| Compound | Symmetry | Case | Functional | Remark | Result | experiment |
|---|---|---|---|---|---|---|
| Cs4Ca2Cl4I3Br | Amm2 | - | PBEsol | - | conduction-band effective mass 0.34 m_0 | - |
| CaLa2Si2 | P4/mbm | neutral Si vacancy, 30-atom cell | r2SCAN | - | average DOS within approximately ±0.4 eV of the Fermi level 0.481 states/eV per atom | - |
| MgO (magnesium oxide) | #186 | (11-20) face, t_film = 4.9 Å | HSE06 | - | computed band-gap energy 4.1 eV | bulk MgO (rock salt, Fm-3m): band gap = 7.83 eV |
| HfZrCoAs | P21/m | (100) surface, 9.9 Å film | PBEsol | - | computed band-gap energy 0.0 eV | - |
| Hf4IrZn3 | #47 | neutral N interstitial, simulation box of 32 atoms | r2SCAN | - | average DOS within approximately ±0.4 eV of the Fermi level 0.479 states/eV per atom | - |
| InTaO4 (indium tantalate) | #65 | (100) face, t_film = 6.8 Å | PBEsol | - | computed direct gap Eg,dir 1.754 eV | - |
| HfZrAl | #194 | - | rev-vdW-DF2 | - | average DOS within approximately ±0.4 eV of the Fermi level 0.905 states/eV per atom; G_VRH 56.55 GPa; Young's modulus (Voigt–Reuss–Hill average) 144.7 GPa; elastic constant C11 188.2 GPa; elastic constant C12 91.60 GPa; elastic constant C13 57.96 GPa | - |
| pyrite-type SiN2 | - | Nb on the Si site, 1 in every 16 substituted | DD-PBE0 | doubtful | computed largest Eg near the Fermi energy 2.047 eV | - |
| TiMoC | - | (110)-oriented film, thickness ~8 Å, Hf replacing the outermost Ti atoms | PBEsol | - | average nearest-neighbor distance 2.053 Å; vertical distance between the top and bottom atoms 6.294 Å; distance from a substituent to the closest unsubstituted atom of the slab 2.117 Å | - |
| ordered MoS1.5Te0.5 | - | vanadium on the Mo site (next to 4 S and 2 Te) in a sheet, 1 in every 12 substituted | r2SCAN+rVV10 | - | total magnetization of the cell 1 Bohr magnetons; largest local spin magnetic moment μ_spin 0.355 Bohr magnetons | - |
| orthorhombic perovskite zinc metagermanate | - | - | HSE06 | - | computed band-gap energy 3.9 eV | - |
| NbPtPd4 | #65 | neutral vacant Nb site, simulation box of 36 atoms | r2SCAN | - | mean radial displacement of the defect's first coordination shell (positive outward) 0.001 Å; largest displacement of a host atom 0.084 Å | - |